First-principles data

DD-r2SCANH with spin-orbit coupling run on Hf4Zr16O37S [P1] finished: theoretical band gap = 2.15 eV
r²SCAN run on MnNi12Si12 [Pmmm] finished: mass per unit volume = 6.02 g cm⁻³, formation energy ΔEcp relative to the most competing phases = 61 meV atom⁻¹, cohesive energy (E_coh) = 5.02 eV/atom, electronic DOS g(EF) = 0.29 per eV per atom
r²SCAN run on colquiriite-type LiSrAlF6, (11-24)-oriented surface finished: surface energy σ = 0.67 J/m²
r2SCANh run on ZnBeSi2N4 [I-4] finished: magnetization M = 0.00 μ_B/atom
HSE06 run on Sr3Sn2O7 [Cmc21] finished: theoretical band gap = 4.12 eV
r²SCAN run on Mg2SiO4 [Cmc21] finished: E_f = -2.87 eV/atom [measured: Mg2SiO4 (forsterite, Pnma): formation enthalpy = -2177 kJ/mol, or -3.2236 eV/atom (298.15 K)]
HSE06 run on Na4Ag4GaAl7O16 [P1] finished: volume = 12.7 A^3/atom
r2SCAN+rVV10 run on BaHfSe2 [P63/mmc] finished: volume = 25.2 A^3/atom
r²SCAN run on TiIrGe [Pnma], (100) surface finished: E_vac − EF = 3.56 eV
HSE06 run on SnGe3O6 [R3] finished: theoretical band gap = 3.66 eV
r²SCAN run on RbAgIn2O4 [P63/mmc] finished: E_f = -1.49 eV/atom
r²SCAN run on Nb3N [Pnma], (010)-oriented surface finished: surface energy σ = 2.52 J/m²
r²SCAN run on TaMn6Si6 [P6/mmm] finished: shear elastic modulus = 139 GPa, E = 332 GPa
r2SCAN+rVV10 run on CsLaSi2Te2O12 [P-3] finished: shear elastic modulus = 43 GPa, E = 111 GPa
r²SCAN run on K3GaV2O8 [C2] finished: volume = 15.9 A^3/atom
r²SCAN run on Li10Ca2O7 [P-3m1] finished: E_f = -2.23 eV/atom
r²SCAN run on NbSbO5 [Cc] finished: shear elastic modulus = 80 GPa, E = 201 GPa
an optimally tuned hybrid (PBE-based) run on α-GeSe [Pnma] finished: tuned short-range exact-exchange admixture = 25.1 %, position variance ⟨r²⟩ − ⟨r⟩² of the tuning Wannier function = 4.51 Å²
r2SCAN+U run on 6H-BaFeO3 [P63/mmc] finished: E_f = -2.19 eV/atom
r²SCAN run on CsTb7Ni4Cu12Si14Sb2 [P4mm] finished: volume = 16.9 A^3/atom
r2SCAN+rVV10 run on Cs5Ba4Ta4O16 [Cmmm], (010)-oriented surface finished: E_vac − EF = 2.30 eV
HSE06 run on Ba3Pu2O7 [Cmc21] finished: theoretical minimum direct energy gap = 2.89 eV, theoretical electronic band gap Eg with SOC included = 2.80 eV
HSE06 run on Sr2TaO3N [Immm] finished: theoretical minimum direct energy gap = 1.84 eV
r2SCAN+rVV10, against HSE06's band edges run on GaSe2 [P-1], hydrogen interstitial finished: depth ΔE of the deepest defect level from the closer of Ec and Ev = 0.31 eV, donor level below the CBM = 1.03 eV, acceptor transition level relative to the valence band maximum = 0.31 eV, E_f(H_i⁺, EF = E_VBM) = 0.61 eV
r2SCAN+rVV10 run on AcWN3 [R3c], (10-14)-oriented surface finished: surface energy σ = 1.87 J/m²
r²SCAN run on Fe3Ga2 [I4/mmm] finished: mass per unit volume = 8.05 g cm⁻³, formation energy ΔEcp relative to the most competing phases = 67 meV atom⁻¹, cohesive energy (E_coh) = 3.99 eV/atom, electronic DOS g(EF) = 0.47 per eV per atom
HSE06 run on rock-salt SrSe [Fm-3m] finished: theoretical band gap = 3.07 eV [measured: band gap = 3.81 eV (NaCl structure, 2 K, indirect, X-Gamma)]
r²SCAN run on KLa12Sn2VO24 [R3] finished: mass per unit volume = 5.68 g cm⁻³, formation energy ΔEcp relative to the most competing phases = 112 meV atom⁻¹
a hybrid's calculation of manganese's light (HSE06 ΔSCF on r2SCAN+U's structure, scaled to measurement) run on ZnSO4 [F-43m] finished: Mn²⁺ photoluminescence (PL) energy = 2.58 eV
HSE06 run on Cu6Hg3As4S12 [R3] finished: theoretical minimum direct energy gap = 1.30 eV, theoretical electronic band gap Eg with SOC included = 1.30 eV, mass per unit volume = 5.33 g cm⁻³, formation energy ΔEcp relative to the most competing phases = -5 meV atom⁻¹ [measured: density = 5.5 g/cm³ (aktashite)]
r2SCANh run on Ca15Zn4BeO20 [P1] finished: theoretical band gap = 4.43 eV
r2SCAN+rVV10 run on ReTe3 [I4mm] finished: volume = 32.0 A^3/atom